Crystal & Symmetry & Case & Functional & Remark & Result & experiment \\
\hline
Pt-Ni-Cu compound Pt2NiCu3 & Cm & - & PBEsol & - & calculated E_gap 0.00 eV & - \\
GaB5N6 & P-62m & -1.6% (11-20) biaxial strain & r2SCAN+D3(BJ) & - & harmonic mean of the directional hole effective masses 0.988 m_e; energy relative to the unstrained structure 6.355 meV per atom; mean in-plane stress (negative in compression) -6.399 GPa & - \\
BaAl2HfO6 (barium aluminum hafnium oxide) & R32 & - & PBEsol & without LO-TO splitting & top zone-centre optical mode 751 cm^-1 & - \\
SnS2 & - & sheet, +3% biaxial strain in its plane & HSE06@PBE & - & ionization potential 7.51 eV & - \\
LiMoS2 (lithium molybdenum sulfide) & R-3m & - & PBEsol & - & heat of formation -0.86 eV atom⁻¹ & - \\
MnPt4Ni3 & P4mm & - & PBE & - & density of states N(E) averaged over approximately E_F ± 0.2 eV 1.420 states/eV per atom; DOS spin polarization near E_F -32.64 %; maximum local spin moment 3.603 μ_B & - \\
BaSrZr2O6 & P4/mmm & - & PBE & - & heat of formation -3.28 eV atom⁻¹ & - \\
GaAlP2 & R3m & - & revPBE+D3(BJ) & - & harmonic mean of the directional hole effective masses 0.278 m_e & - \\
Pb5SnO6 (lead tin oxide) & - & two-dimensional (2D) nanosheet & SevenNet-l3i5 (machine-learned potential) & - & mean in-plane stiffness (2D Young's modulus) 18.56 N/m & - \\
aluminum antimonide & F-43m & - & PET-MAD-S 1.6 (machine-learned potential) & - & heat of formation -0.26 eV atom⁻¹ & formation enthalpy = -50.2 kJ/mol (cubic, 298 K) \\
hafnium disulphide & - & two-dimensional (2D) nanosheet, ε_yy = +3%, other strain components zero, y in-plane and ⊥ shortest lattice vector & PBEsol & - & CBM depth below vacuum 5.16 eV & - \\
AlInGa2As4 (aluminum indium gallium arsenide) & P-4m2 & -1.5% uniaxial deformation along [110] & HSE06@PBE & - & calculated smallest valence-to-conduction band gap at the same k-point 1.056 eV & - \\
lutetium scandate & P3m1 & - & PBE & - & m_e* 1.03 m_e & - \\
Cs3CeF6 (cesium cerium fluoride) & Fm-3m & - & HSEsol & - & calculated E_gap 2.82 eV & - \\
In2AlP2As & P3m1 & - & LDA & - & harmonic mean of the directional hole effective masses 0.114 m_e & - \\
Al2O3 & Pna21 & - & r2SCAN & doubtful & harmonic mean of the directional hole effective masses 4.747 m_e & - \\
Ru-Co-Ni compound Ru3Co2Ni & P-3m1 & in the unit cell of Fe3Co2Ni & PW91 & - & net magnetization 0.44 μB per atom & - \\
Rb4SnS4 (rubidium tin sulfide) & P-43m & in the unit cell of Cs4SnS4 & PBEsol0 & - & calculated smallest valence-to-conduction band gap at the same k-point 3.439 eV & - \\
α-iron(II) sulfate & - & -1.2% uniaxial deformation along [100] & HSE03 & - & calculated E_gap 3.54 eV & - \\
VCrCSi & R3m & - & PBEsol & - & heat of formation -0.37 eV atom⁻¹ & - \\
Cs2CdZnO3 (cesium cadmium zinc oxide) & Pc & +2% (100) biaxial strain & PBEsol & - & harmonic mean of the directional hole effective masses 1.765 m_e; energy relative to the unstrained structure 4.207 meV per atom; mean in-plane stress (negative in compression) 1.989 GPa & - \\
Sn3Ge3N8 & R3 & +1.6% biaxial strain in the (0001) plane & PET-MAD-S 1.6 (machine-learned potential) & - & cell volume per atom 13.5 Å³/atom & - \\
lutetium tantalate & P2/c & - & PBE & - & D_calc 9.239 g cm⁻³; average nearest-neighbor distance ⟨d_NN⟩ 1.983 angstrom; unit cell dimension a 5.006 angstrom; b lattice parameter 5.755 angstrom; unit-cell edge length c 5.248 angstrom; β (conventional cell) 93.29 deg & a = 5.237, b = 5.424, c = 5.058 Å (M'-type fergusonite, P2/a, ceramic, P2/a setting, powder XRD, on the paper's own axes); LuTaO4 (phase not stated): density = 9.75 g/cm³ \\
rock-salt hafnium mononitride & Fm-3m & - & LDA & doubtful & mean Fermi velocity ⟨v_F⟩ 10.78 10⁵ m/s & - \\
YSc4N5 (yttrium scandium nitride) & I4/m & -2% (110) biaxial strain & PBEsol & - & cell volume per atom 11.5 Å³/atom & - \\
BaSr2Ru3O9 (barium strontium ruthenium oxide) & Cmmm & - & MS2 & - & net magnetization 0.40 μB per atom & - \\
Sr2ZrSnO6 (strontium zirconium tin oxide) & I4/m & +0.75% (001) biaxial strain & PBEsol & - & energy relative to the unstrained structure 1.159 meV per atom; mean in-plane stress (negative in compression) 2.087 GPa & - \\
CsRbSnI6 (cesium rubidium tin iodide) & F-43m & +1.5% uniaxial deformation along [111] & PBEsol & - & cell volume per atom 42.7 Å³/atom & - \\
LiY3Pd2Zn2 & R-3m & - & SevenNet-0 (machine-learned potential) & - & bulk modulus B 58 GPa & - \\
WMoS2Se2 & Cm & +1.6% uniaxial strain along [010], other dimensions held & GW (G0W0 from PBE) & - & calculated E_gap 1.16 eV & WMoS2Se2 (alloy, P63/mmc): optical gap = 1.74 eV (nanostructure, UV-Vis absorbance) \\
SnSi3C2Ge2 & Cm & - & r2SCAN & - & cell volume per atom 16.5 Å³/atom & - \\
Cr4Sn2O9F2 & C2/m & - & PBE+U & - & cell volume per atom 12.2 Å³/atom & - \\